Calculated properties

r2SCAN meta-GGA gives the (0001) surface of layered LiRhO$_2$ [R$\bar{3}$m, #166] (top layer half a plane of Li, then O) a tensile surface stress averaged over directions of -0.8 N/m. r2SCAN meta-GGA gives the (01-12) surface of Ir3S8 [R-3] (ending in half a plane of IrS2 over S) a mean surface energy of 0.99 J/m² and a mean tensile surface stress averaged over directions of 0.7 N/m. r2SCAN+rVV10 predicts that the (11$\bar{2}$0) surface of hexagonal Mn$_3$SbTe$_3$ [P6$_3$/m, #176] (top layer half a plane of Sb, then Mn) has a tensile surface stress averaged over directions of 1.1 N/m. HSE06 hybrid DFT predicts that the (131) surface of β-SnSe [Cmcm, #63] (top layer Sn, then Se, from the bulk band edges) has an ionization energy of 4.62 eV. In the lab, SnSe (orthorhombic (GeS-type, Pnma)) shows an ionisation energy of 4.92 eV ((100) face, XPS secondary cut-off).